{"compound": "Ga2BP3", "space_group": "P3m1", "system": "+2.4% uniaxial strain along [0001]", "method": "HSE06", "theoretical bandgap energy [eV]": 1.53}
{"compound": "NiSi", "space_group": "C2/m", "method": "SCAN", "mean density of states in a window of roughly ±0.2 eV centred on EF [states/eV per atom]": 0.380, "average electron speed at the Fermi level [10⁵ m/s]": 8.130}
{"compound": "HfSnGe₂O₈", "space_group": "P2/m", "method": "HSE06+BSE", "real part of the complex refractive index at 589 nm with excitonic effects": 2.057}
{"compound": "Ti₂Cr", "space_group": "Cmcm", "system": "pressure: 2 GPa", "method": "PBEsol", "minimum optical phonon frequency ω_min at the Γ point (imaginary modes negative) [1/cm]": 113.8}
{"compound": "LaNi₂Ag₃", "space_group": "P6/mmm", "method": "r2SCAN", "ρ × λ parallel to the c axis [10⁻¹⁶ Ω m²]": 15.60}
{"compound": "WSSe", "space_group": "R3m", "system": "+1% isotropic strain within the (0001) plane", "method": "SevenNet-0+D3(BJ) (machine-learned potential)", "minimum optical phonon frequency ω_min at the Γ point (imaginary modes negative) [1/cm]": 136.8}
{"compound": "hexagonal Fe₃Sn", "system": "-2.4% isotropic strain within the (0001) plane", "method": "SCAN+rVV10", "total magnetic moment per atom [μ_B/atom]": 1.92, "experiment": "unstrained Fe3Sn (P63/mmc): saturation moment per atom 1.7 μB (single crystal, 2 K, SQUID magnetometry)"}
{"compound": "Ti₃In", "space_group": "I4/mmm", "method": "LDA", "remark": "without LO-TO splitting", "ω_max(Γ) [1/cm]": 268}